DFT results

## InGaAlSb3 (space group No. 156)
MACE-MPA-0+D3(BJ) (machine-learned potential) results
V/N: 31 A^3/atom

## YLaAl2O6 (space group No. 14)
SevenNet-l3i5 (machine-learned potential) results
V/N: 13 A^3/atom

## YSc3AlN5 (space group No. 8), under biaxial strain of +0.5% in the (010) plane
SCAN results
V/N: 12 A^3/atom

## InGaPAs (space group No. 156)
MACE-MPA-0 (machine-learned potential) results
V/N: 25 A^3/atom

## AlGa2P3 (space group No. 9)
GFN1-xTB (tight binding) results
V/N: 22 A^3/atom

## marcasite FeS2 (space group No. 58)
DFT-PBEsol results
V/N: 13 A^3/atom
lab value: volume 13.61 Å³/atom (diffraction)

## MgSiCSe (space group No. 160)
DFT (LDA) results
V/N: 18 A^3/atom

## Al2PAs (space group No. 115)
DFT (r2SCAN) results
V/N: 22 A^3/atom